Simulation summary

[HSE] InGa₄P₂As₃ (R3m, no. 160), ε_biax = +2.4% in the (0001) plane, all other strains zero: mean nearest-neighbour distance = 2.449 Å, minimum first-shell distance around As = 2.478 Å, maximum distance from As to its first-shell neighbors = 2.660 Å
[HSE] V₄NbC₄ (I4/m, no. 87): V/N = 10 Å3/atom
[PET-MAD-S 1.6+D3(BJ) (machine-learned potential)] Cd₂HgZnTe₄ (P3m1, no. 156): V/N = 33 Å3/atom
[HISS] FeMn4 (I4/m) (remark: not the ground state; doubtful): density of states within about 0.2 eV of the Fermi energy = 0.524 states/eV per atom
[evGW0@r²SCAN] MgHgO₂ (R3̄m, no. 166), under 16 GPa: calculated band gap = 2.8 eV
[GGA-PBEsol] GeSn₅C₂ (Pmm2, no. 25) (remark: without LO-TO splitting): highest-frequency Γ mode without LO–TO splitting = 643 cm⁻¹
[PET-OMAD-S (machine-learned potential)] ZnO (R3m, no. 160): V/N = 12 Å3/atom; vs lab value: ZnO (P63mc): volume 11.90 Å³/atom (293 K, diffraction)
[r²SCAN+rVV10] AgCuCdGeSeS₃ (P1, no. 1): hole effective mass mh* harmonically averaged over directions = 0.366 mₑ, enthalpy of mixing ΔH_mix from the I4̄ end members AgCuCdGeSe₄ and AgCuCdGeS₄ = 1.886 meV/atom
[OFR2] Zr₄S₅Se₃ (Pm, no. 6): me* = 0.72 mₑ
[HSE] In₄Al₂AsPSb₄ (C2, no. 5): ρ = 5.078 g cm⁻³, mean nearest-neighbour distance = 2.638 Å, length of lattice vector a = 6.222 Å, lattice parameter b = 18.69 Å, c-axis lattice parameter = 6.222 Å, lattice parameter β (conventional cell) = 90.49 °
[PET-MAD-S 1.6 (machine-learned potential)] TlCdInCl₆ (P312, no. 149), with the lattice vectors of TlHgInCl₆ (remark: without LO-TO splitting): highest-frequency Γ mode without LO–TO splitting = 269 cm⁻¹
[evGW@r²SCAN] K₃GeSe₃ (C2/m, no. 12), biaxial ε∥ = -3.6%, (010) plane: calculated minimum direct band gap = 4.221 eV